Computed values

| Crystal | Space group | Method | Result | lab value |
|---|---|---|---|---|
| Rb3HSe | Pm-3m | r2SCAN with spin–orbit coupling | r2SCAN+SOC band gap 2.98 eV | - |
| Cr1 O6 V2 | Pc | r2SCAN+U | valence-band hole effective mass at an angle of 8° to the reciprocal axis a* 4.6 m_e; hole effective mass along the b axis 8.1 m_e; mh at 8° to [001] 8.4 m_e | - |
| Na3TlF7 | Cm | r²SCAN | mean Bader atomic volume of sodium 8.2 Å³; mean Bader atomic volume of thallium 14.8 Å³; mean Bader atomic volume of fluorine 15.6 Å³ | - |
| Co4Ni7Cu | P-3m1 | r²SCAN | mean Bader atomic volume of cobalt 10.4 Å³; mean Bader atomic volume of nickel 10.7 Å³; mean Bader atomic volume of copper 10.8 Å³ | - |
| Ba1 Fe3 O12 P3 | Imma | r2SCAN+U | 11 component of the elastic stiffness tensor in Voigt notation 210 GPa; 12 component of the elastic stiffness tensor in Voigt notation 83.2 GPa; 13 component of the elastic stiffness tensor in Voigt notation 68.5 GPa; 22 component of the elastic stiffness tensor in Voigt notation 177 GPa; 23 component of the elastic stiffness tensor in Voigt notation 63.6 GPa; 33 component of the elastic stiffness tensor in Voigt notation 215 GPa | - |
| F2 P1 Rb5 Se4 | Amm2 | r2SCAN+rVV10 | heat of formation -1.59 eV atom⁻¹ | - |
| Cu1 Ta1 Zr1 | P4/nmm | r²SCAN | mean Bader atomic volume of zirconium 15.4 Å³; mean Bader atomic volume of tantalum 20.5 Å³; mean Bader atomic volume of copper 16.6 Å³ | - |
| Sb17S27 | P1 | r2SCAN+rVV10 | K 28.8 GPa | - |
| Fr2 Pb1 Po1 Se1 | P2₁/m | r2SCAN+rVV10 | heat of formation -0.90 eV atom⁻¹ | - |
| In3 La2 Rh1 | Pmm2 | r²SCAN | DOS(EF) 0.70 per eV per atom | - |
| Y4GeAs2Se | P2/m | r²SCAN | 11 component of the elastic stiffness tensor in Voigt notation 145 GPa; 12 component of the elastic stiffness tensor in Voigt notation 40.9 GPa; 13 component of the elastic stiffness tensor in Voigt notation 48.3 GPa; 22 component of the elastic stiffness tensor in Voigt notation 137 GPa; 23 component of the elastic stiffness tensor in Voigt notation 53.0 GPa; 33 component of the elastic stiffness tensor in Voigt notation 131 GPa | - |
| F6 Fe2 Sr1 | C2/m | r2SCAN+U | effective mass of electrons 0.54 m_e | - |
| ekanite (Ca₂ThSi₈O₂₀) | - | r²SCAN | volume 13.6 Å3/atom | volume 13.45 Å³/atom (diffraction) |
| Pd1 S3 Si1 | C2/m | r²SCAN | r2SCAN gap without SOC 1.35 eV | - |
| Co5 Rh1 Ti6 | Immm | r²SCAN | local magnetic moment on Rh 0.24 Bohr magnetons | - |
| Cl5 Pu1 Sn1 | P2₁/m | r2SCAN+rVV10 | local magnetic moment on Pu 4.69 Bohr magnetons | - |